formula & symmetry & case & theory & remark & result & measured \\
\hline
(110)-oriented MgRh2Si surface & Fm-3m & - & r²SCAN & - & work function 4.37 eV & - \\
(121)-oriented Cs4InI5 surface & I4 & - & r2SCAN+rVV10 & - & E_surf 0.20 J/m^2 & - \\
K2Mg3SiP4 & C222 & - & r²SCAN & - & modulus of rigidity 15 GPa; Young's modulus 37 GPa & - \\
Li2Zn(CO3)2 & R-3 & - & r2SCAN+rVV10 & - & modulus of rigidity 28 GPa; Young's modulus 74 GPa & - \\
ScInS3 & Cmc21 & - & HSE06+D3 & - & computed E_g 2.61 eV & - \\
Ti4NbTe8 & Cm & - & r2SCAN+rVV10 & - & atomic volume 25.9 Å^3/atom & - \\
(110)-oriented La12Ni6Te surface & Im-3 & different surface termination, without spin polarization & r²SCAN & perhaps lowered by a distortion & E_surf 0.69 J/m^2 & - \\
BiCu3Mn4O12 & Im-3 & - & r²SCAN & - & heat of formation -1.56 eV atom⁻¹ & - \\
Cu2TeS & P-4m2 & - & r²SCAN & - & atomic volume 20.6 Å^3/atom & - \\
Na6MgCl8 & Fm-3m & - & r²SCAN & - & magnetization M 0.00 μB per atom & - \\
SiSe & Cmc21 & - & r2SCAN+rVV10 & - & modulus of rigidity 21 GPa; Young's modulus 51 GPa & - \\
B2 PdCu & - & - & r²SCAN & - & heat of formation -0.12 eV atom⁻¹ & formation enthalpy -25.3 kJ/mol \\